With PBE+D3(BJ), we obtain for GeCrTe3 (space group R-3) (+1% biaxial strain in the (0001) plane) a cell parameter a of 6.888 angstrom, a unit-cell parameter c of 19.44 angstrom, a crystal density of 6.329 g/cm3, an average nearest-neighbor distance of 2.599 angstrom, a shortest Te–neighbor distance in the first coordination shell of 2.615 angstrom and a maximum distance from Te to its first-shell neighbors of 2.747 angstrom. Experiment gives unstrained GeCrTe3 (trigonal, R-3) a density of 6.091 g/cm³ (293 K, calculated from X-ray cell). Experiment gives unstrained GeCrTe3 (trigonal R-3 layered) a = 6.827, c = 20.562 Å (single crystal, hexagonal setting, literature diffraction). With WC, we obtain for LaScO3 (space group P3m1) a mean atomic volume of 13.6 Å^3/atom. As measured, LaScO3 (Pnma) has a volume of 13.31 Å³/atom (diffraction).